AgAlS₂ (space group R-3m)
functional: HSE06
calculated least direct gap: 3.17 eV
calculated band gap with spin-orbit coupling: 2.64 eV
measured: AgAlS2 (I-42d): band gap 3.13 eV (single crystal, room-temperature gap); AgAlS2 (chalcopyrite, I-42d): band gap 3.13 eV